DFT results

| Crystal | Symmetry | System | Theory | Remark | Result | observed |
|---|---|---|---|---|---|---|
| cubic WS₃ | Pm-3m, no. 221 | - | PBEsol | - | N(E) within ~0.2 eV of E_F 0.645 states/eV per atom; avg. Fermi velocity v_F 5.280 10⁵ m/s; G_VRH 41.35 GPa; VRH Young's modulus 109.5 GPa; C11 239.6 GPa; C12 35.59 GPa | - |
| trigonal Cs₂TiF₆ | P-3m1, no. 164 | - | PBE | doubtful | hole effective mass (harmonic mean over directions) 4.054 m0 | - |
| tetragonal Ga₄P₂AsSb | P-42m, no. 111 | - | PBEsol | doubtful: the gap is so narrow that the bands may be inverted | hole effective mass (harmonic mean over directions) 0.081 m0 | - |
| cubic Li₂Pb | Fd-3m, no. 227 | - | PBE | without LO-TO splitting | highest Γ-point phonon frequency 448 cm⁻¹ | - |
| tetragonal Cd₄CCl₄ | I4/mmm, no. 139 | - | PBE | - | ΔE_f -0.3 eV per atom | - |
| monoclinic HfTi₂SiO₈ | C2/m, no. 12 | - | PBE | - | a-axis lattice constant 9.060 Å; b lattice parameter 5.986 Å; c-axis lattice parameter 4.619 Å; theoretical density 5.706 g/cm³; ⟨d_NN⟩ 1.882 Å; angle between the a and c axes of the conventional cell 91.07 ° | - |
| perovskite CaMnO₃ | Pnma, no. 62 | magnetic moments reversed on every other (001) plane | PBE | - | volume 11 Å3/atom | - |
| Ruddlesden-Popper Sr₂ZrO₄ | I4/mmm, no. 139 | (001) in-plane biaxial strain of -1.5% | PBEsol | - | hole effective mass (harmonic mean over directions) 1.450 m0; total energy per atom referenced to zero strain 6.177 meV/atom; average in-plane stress (tensile positive) -4.321 GPa | - |
| orthorhombic WTiS₄ | Imma, no. 74 | - | r²SCAN | - | volume 19 Å3/atom | - |
| trigonal Hf₄S₂Se₃Te₃ | P3m1, no. 156 | lattice fixed to that of Ti₄S₂Se₃Te₃ | rVV10 | - | N(E) within ~0.4 eV of E_F 0.539 states/eV per atom | - |
| Ta3Nb2C5 | R-3m | +2% uniaxial strain along [11-20] | PBEsol | - | average strain perpendicular to the loading direction -0.481 % | - |
| hcp Mg | - | pressurized to 8 GPa | PBE | - | calculated E_g 0.0 eV | Mg (hex, P63/mmc) at ambient pressure: band gap = 0 eV (a metal, no gap) |
| orthorhombic BiVO₄ | - | - | PBE | - | volume 14 Å3/atom | volume = 13.44 Å³/atom (diffraction) |
| triclinic H₂ZnSO₅ | P-1, no. 2 | (100) in-plane biaxial strain of -2.4% | r²SCAN | - | electron effective mass m* 0.48 m0 | - |
| cubic Ag₃CdNiSe₄ | P-43m, no. 215 | ferromagnetic | PBE | - | calculated E_g 0.0 eV | - |
| PbSeO₃ | - | ultrathin sheet, ε_biax = +3% in plane | PBE | - | electron affinity χ 2.1 eV | - |